Calculated properties

Pb4GeTe5 (space group I4) by r2SCAN -> E_form -0.40 eV/atom
La3O (space group No. 167) by MACE-MPA-0 (machine-learned potential) -> V/N 26.6 Å^3/atom
Al2NiRu2 (space group No. 107), +1.2% uniaxial strain along [001] by r2SCAN -> length of lattice vector a 2.942 Å, cell length c 14.82 Å, crystal density 8.149 g/cm^3, average nearest-neighbor distance ⟨d_NN⟩ 2.536 Å, smallest first-neighbour distance of nickel 2.497 Å, longest Ni–neighbour distance in the first coordination sphere 3.062 Å
In3Al3P2As4 (space group P3m1) by HSE06 -> calculated minimum direct band gap 1.377 eV, hole effective mass (harmonic mean over directions) 0.229 m_e
Al6PAs5 (space group No. 146), on the lattice of Ga6PAs5 by HSE06 -> average nearest-neighbor distance ⟨d_NN⟩ 2.420 Å, mean distance d_avg of the 4 nearest atoms from the Al site 2.442 Å
Re2S2SeTe, two-dimensional crystal by PBEsol -> DOS near E_F (about ±0.2 eV) 0.282 states/eV per atom
TiPo (space group P63/mmc) by HSE06 -> V/N 23.1 Å^3/atom [experiment: volume = 22.66 Å³/atom (diffraction)]
PtRhNiAl3 (space group P4mm) by HISS+SOC -> V/N 12.9 Å^3/atom
C4H12F4O2S2Sn2 (space group No. 2), at 1.5 GPa by HISS+SOC -> calculated minimum direct band gap 5.863 eV
Hg4Cd2S3Se3 (space group No. 8), -1.6% biaxial strain in the (100) plane by Stillinger-Weber (force field) -> strain-induced change in total energy 3.619 meV/atom, average in-plane stress (tensile positive) -1.375 GPa
carbon disulfide (CS2) (space group No. 136) by HSE06+D3 -> calculated bandgap energy 4.06 eV
TcAuF6 (space group R-3) by PET-MAD-S 1.6 (machine-learned potential) -> elastic tensor component C11 31.13 GPa, elastic tensor component C12 29.89 GPa, elastic tensor component C13 19.79 GPa, elastic tensor component C33 22.83 GPa, elastic tensor component C44 -14.45 GPa
Al6Mn (space group No. 63) by r2SCAN-L -> DOS near E_F (about ±0.4 eV) 0.336 states/eV per atom
KCdCO3F (space group P-6m2), at 1.5 GPa by PET-MAD-S 1.6 (machine-learned potential) -> V/N 13.6 Å^3/atom [experiment: KCdCO3F (P-6m2) at ambient pressure: volume = 14.44 Å³/atom (293 K, diffraction)]
TaNb3As2N2 (space group Cm) by r2SCAN -> E_form -0.80 eV/atom
PbSO3 (space group P21/m), +3.6% shear strain between [010] and [100] by HSE06@PBE -> calculated bandgap energy 4.35 eV
Pd5Fe (space group No. 155) by PET-OMat-S (machine-learned potential) -> E_form -0.07 eV/atom
thallium antimony telluride (TlSbTe2) (space group No. 166), at 4.5 GPa by PBEsol -> V/N 29.4 Å^3/atom [experiment: TlSbTe2 (R-3m) at ambient pressure: volume = 32.93 Å³/atom (diffraction)]
BaNbAs2 (space group P63/mmc) by r2SCAN -> V/N 24.5 Å^3/atom
Cu3Zn4 (space group No. 139) by HSE12s (remark: doubtful: it relaxed to a cell whose proportions differ from the given one's by over 8%) -> V/N 13.5 Å^3/atom
L12 Fe3Ga (space group Pm-3m), +1.5% uniaxial strain along [111] by optPBE-vdW -> magnetic moment 1.74 Bohr magnetons per atom
InGeSb (space group No. 186) by HSE06 -> calculated bandgap energy 0.00 eV
CuRhCa3 (space group No. 11), +1.6% biaxial strain in the (100) plane, other dimensions held by r2SCAN -> average nearest-neighbor distance ⟨d_NN⟩ 2.854 Å, smallest first-neighbour distance of copper 2.354 Å, longest Cu–neighbour distance in the first coordination sphere 2.354 Å
CdAuSb (space group P63mc) by MACE-MPA-0 (machine-learned potential) -> elastic tensor component C44 13.95 GPa, VRH Poisson's ratio 0.422, aggregate compressional wave velocity V_P 2.689 km s⁻¹, polycrystalline transverse sound velocity 0.988 km s⁻¹, Debye temperature (elastic) 115.0 K
C6H9GaF3NO (space group No. 14) by vdW-DF-C09 -> V/N 9.2 Å^3/atom
Al6N5As (space group No. 146), +1% biaxial strain in the (0001) plane by PBEsol -> hole effective mass (harmonic mean over directions) 0.764 m_e, strain-induced change in total energy 2.583 meV/atom, average in-plane stress (tensile positive) 3.444 GPa
NpI3 (space group P63/m) by PBEsol (remark: not the ground state) -> maximum site-projected spin moment 3.868 μB, polycrystalline shear modulus in the Voigt-Reuss-Hill approximation 14.17 GPa, Hill Young's modulus E_H 36.27 GPa, elastic tensor component C11 40.39 GPa, elastic tensor component C12 13.86 GPa, elastic tensor component C13 25.78 GPa
CuPdPtV (space group No. 216) by HSE12s -> calculated bandgap energy 0.00 eV
Ti3InN (space group Pm-3m), +2.4% biaxial strain in the (111) plane, other dimensions held by r2SCAN -> strain-induced change in total energy 16.16 meV/atom, average in-plane stress (tensile positive) 7.384 GPa
PbSi2C2 (space group R3m) by r2SCAN+rVV10 -> E_form 0.46 eV/atom
VMo8 (space group I4/mmm), +2.4% biaxial strain in the (001) plane, other dimensions held by PBEsol -> DOS near E_F (about ±0.2 eV) 0.585 states/eV per atom, strain-induced change in total energy 31.73 meV/atom, average in-plane stress (tensile positive) 13.69 GPa
Al5CuAg4 (space group No. 123) by PBEsol -> DOS near E_F (about ±0.2 eV) 0.371 states/eV per atom